Simulation summary

With G₀W₀@r²SCAN, we obtain for CsB₃O₅ [P2₁2₁2₁, no. 19] (at the r2SCAN geometry) a theoretical energy gap of 8.83 eV. Measurements on it find an optical gap of 7.42 eV (absorption edge).
Calculations on chalcopyrite ZnSnAs2 [I-42d] with HSEsol yield a theoretical energy gap of 0.73 eV. In the lab, it shows a band gap of 0.59 eV (single crystal).
Calculations on aragonite CaCO₃ with HSE06+D3 yield a theoretical energy gap of 6.26 eV.
With MS2, we obtain for CaCl2-type CaBr2 [Pnnm] a theoretical energy gap of 5.25 eV.